DFT results

indium(III) phosphide, O_P–Se_P by HSE06 hybrid DFT -> pairing energy for Fermi level at the valence band maximum (isolated defects minus complex) -0.18 eV, pairing energy for Fermi level in the middle of the gap (isolated defects minus complex) -0.18 eV
Ba2Zr7O16 (space group R-3), point defect Zr_Ba by HSE06 hybrid DFT (remark: further charges may be stable) -> charge-state transition level (2+/1+) referenced to the VBM 4.67 eV, charge-state transition level (2+/1+) under the CBM 0.75 eV
4H-silicon carbide, As_Si–P_Si by HSE06 hybrid DFT (remark: shallow levels aren't counted) -> highest stable charge state 2 e, lowest stable charge state 0 e
monoclinic zirconium oxide, Cl_O–N_O by HSE06 hybrid DFT (remark: Cl_O–N_O(+6) may not be converged) -> total spin moment for q = +6 0 μB
CuInHfS4 (space group Imma), point defect Cu_In by r²SCAN with HSE06 band edges (remark: further charges may be stable) -> unpaired-electron count n_unp at a net charge of 0 0.00, unpaired-electron count n_unp at a net charge of -1 1, unpaired-electron count n_unp at a net charge of -2 0.00
ErFe2Si2 (space group I4/mmm), (001) face, terminated by a half-occupied layer of Er, with Si beneath by r2SCAN meta-GGA -> outward displacement of the outermost Er atoms relative to the slab centre -0.28 Å
Al4C2SeS (space group I-4), point defect C_S by r²SCAN with HSE06 band edges -> emission FWHM at room temperature for hole capture in charge state -2 0.38 eV
rubidium tungstate (space group C2/m), point defect Rb_i by r²SCAN with HSE06 band edges (remark: further charges may be stable) -> charge-state transition level (1+/0) referenced to the VBM 4.73 eV, charge-state transition level (1+/0) under the CBM 1.44 eV
calcium scandate (space group Fd-3m), point defect Sc_i, at the chemical potential limit most favorable to the defect by r²SCAN with HSE06 band edges (remark: further charges may be stable) -> formation energy at the VBM for charge state +3 -10.87 eV, formation energy at the VBM for charge state +2 -6.30 eV
Si2N2O (space group Cmc21), Si vacancy by PBE0 (remark: v_Si can rearrange into a lower defect) -> metastable charge-state transition level (0/1-) referenced to the VBM 3.27 eV
Hf(SO4)2·4H2O (space group Fddd) by r²SCAN+rVV10 -> average volume per atom 8.8 Å^3/atom; vs expt.: volume 8.96 Å³/atom (100 K, diffraction)
Na2Mg(CO3)2 (space group R-3), (01-12) face, O-terminated, with Na beneath, from the bulk band edges by HSE06 hybrid DFT -> electron affinity (EA) 0.62 eV
ordered Sr0.25Ca0.75O (space group Pm-3m), point defect V_Sr by r²SCAN with HSE06 band edges (remark: further charges may be stable) -> unpaired-electron count n_unp at a net charge of 0 2, unpaired-electron count n_unp at a net charge of -1 1, unpaired-electron count n_unp at a net charge of -2 0.00
Sc3In3ZrSe8 (space group R-3m), point defect Hf_Sc, at the chemical potential limit most favorable to the defect by r²SCAN+rVV10 with HSE06 band edges -> formation energy at the VBM for charge state +1 0.35 eV, formation energy at the VBM for charge state 0 0.63 eV
beta-Ga2O3 (space group C2/m), N on O's site next to S on O's site by r2SCAN meta-GGA (remark: N_O–S_O(+5) may not be converged; the host may rearrange around N_O–S_O(+5)) -> metastable charge-state transition level (5+/4+) referenced to the VBM 0.21 eV
minrecordite CaZn(CO3)2, point defect Ca_i by r²SCAN with HSE06 band edges (remark: further charges may be stable) -> unpaired-electron count n_unp at a net charge of +2 0.00, unpaired-electron count n_unp at a net charge of +1 1, unpaired-electron count n_unp at a net charge of 0 0.00
Pd6Te (space group R-3m), (01-12) face, Pd-terminated, with Pd, Pd and Te beneath by r2SCAN meta-GGA -> direction-averaged surface stress (tensile positive) 0.5 N/m
MnOF (space group C2/m), (100) face, F-terminated, with Mn2O2 beneath, from the bulk band edges by HSE06 hybrid DFT -> valence band maximum below the vacuum level 8.44 eV
berthierite (FeSb2S4), (102) face, Sb-terminated, with S beneath, from the bulk band edges by HSE06 hybrid DFT -> valence band maximum below the vacuum level 5.58 eV
PdGeO4 (space group C2/m), point defect Cr_Pd by r²SCAN+rVV10 with HSE06 band edges -> emission FWHM at room temperature for hole capture in charge state -1 0.40 eV
Ni2W(CN)8 (space group I4/mcm), point defect V_W^×, W-rich growth conditions by r2SCAN meta-GGA -> unrelaxed defect formation energy 14.65 eV
Sr2SnMoO6 (space group P21/c), (010) surface, ending in half a plane of O over half a plane of O and Sr2SnMoO2 by r2SCAN meta-GGA -> direction-averaged surface stress (tensile positive) 0.0 N/m
hafnium triselenide (space group Cmcm), (130) face, Se-terminated, with Se (out of HfSe), Hf (out of HfSe), Se and Se beneath by r²SCAN+rVV10 -> specific surface energy 0.36 J m-2
LaNi2Al3 (space group Cmcm), dilute Ca solute by r2SCAN meta-GGA (remark: it replaces La) -> heat of solution ΔH_sol at the solubility limit 0.07 eV, change in volume on solute incorporation -1.5 Å³ per solute atom